Calculated properties

MACE-MPA-0 (machine-learned potential) gives zinc-blende GaP in F-43m (+1.5% biaxial strain in the (001) plane) an average volume per atom of 21.2 A^3/atom. Measurements on unstrained GaP (F-43m) find a volume of 20.24 Å³/atom (diffraction).

DFT-LDA predicts that YScNi2Bi2 in No. 115 has an average volume per atom of 20.1 A^3/atom.

DFT (PBE) gives δ-Al3Ni2 an average volume per atom of 13.9 A^3/atom.

PET-MAD-S 1.6 (machine-learned potential) predicts that LaOCl in P4/nmm (at 3 GPa) has an average volume per atom of 18.8 A^3/atom. Measurements on LaOCl (P4/nmm) at ambient pressure find a volume of 19.46 Å³/atom (diffraction).